DFT results

[HSE06] CaB₆ [Pm3̄m, no. 221], Sr incorporated on the Ca sublattice (SrCa), 1 in every 4 substituted: calculated largest eigenvalue gap in the neighborhood of the Fermi level = 0.366 eV, calculated occupied-unoccupied gap = 0.366 eV [experimental value: undoped CaB6 (cubic hexaboride, Pm-3m): band gap 1.15 eV (single crystal, ARPES combined with RIXS and x-ray absorption)]